Simulation summary

Compound; Space group; Method; Cell volume per atom [Å^3/atom]; lab value
tetragonal Ga3 Pd12 V1; P4/mmm, No. 123; r2SCAN; 14.6; -
monoclinic Ba1 Ca1 O6 Sr1 W1; Cm, No. 8; r2SCAN; 14.4; -
trigonal Br9 Li1 Mn2 Rb3; P3̄m1, No. 164; r²SCAN+U+rVV10; 29.1; -
Ni2PaO6; C2/m; r²SCAN+U; 11.4; -
orthorhombic K1 Ni1 Pa1 S3; Cmcm, No. 63; r2SCAN; 22.9; -
monoclinic As1 Cs1 Li1; C2/m, No. 12; r²SCAN+rVV10; 28.8; -
NbCrP; P-62m; r2SCAN; 13.7; -
tetragonal Cu1 In3 Sr1; I4mm, No. 107; r2SCAN; 24.9; -
C11H6Cl2FN; P-1; r²SCAN+rVV10; 11.3; volume = 12.08 Å³/atom (296 K, diffraction)
orthorhombic Al2 Sn3 Sr3; Cmcm, No. 63; r2SCAN; 29.7; -
hexagonal Bi3 Y5; P6₃/mcm, No. 193; r²SCAN+rVV10; 28.8; Bi3 Y5 (Pnma): volume = 28.87 Å³/atom (diffraction)
tetragonal Al1 Co1 Fe1 O4; P4₁, No. 76; r²SCAN+U; 10.1; -